First-principles data

Compound  Symmetry  Case  Theory  Mean atomic volume [Å³/atom]  observed
CoPtAl2  R3  -  PBEsol  13.2  -
Sc2Cu2Ga  P4/mbm  -1.2% uniaxial strain along [110]  PBEsol  16.4  -
Sr3SnHf2O9  P4/mmm  1.5 GPa  PBEsol  13.5  -
YLuCr2O8  I-4m2  spin polarization neglected  r²SCAN  13.0  -
GaB7N8  Imm2  -  r²SCAN+D3(BJ)  9.7  -
Nb6Pt7  R-3m  -  r²SCAN+rVV10  16.5  -
Zr2Mo3WO16  P1  -1% biaxial strain in the (001) plane  r²SCAN  12.9  -
C10H6Se2  P-1  1 GPa  r²SCAN+rVV10  10.8  C10H6Se2 (P-1) at ambient pressure: volume 12.25 Å³/atom (298 K, diffraction)
cobaltic oxide  Ia-3  -  vdW-DF-C09  8.7  -
quaternary Heusler CrFeCoGe  F-43m  (001) biaxial strain, ε = -0.8%  r²SCAN+rVV10  11.3  -
ScZr4TiSn4  P4/m  -  PBEsol  21.8  -
RuIr7  Fm-3m  -  r²SCAN  14.2  -
Al3Ga3Sb4As2  P3m1  -  PET-OMat-S (machine-learned potential)  27.9  -
FeGa4Al  I4/mcm  -  MACE-MPA-0 (machine-learned potential)  15.3  -
La3RuPb  Pm-3m  -  HSE06  32.4  -
TaIr7  Fm-3m  -  PET-OMat-S (machine-learned potential)  14.8  -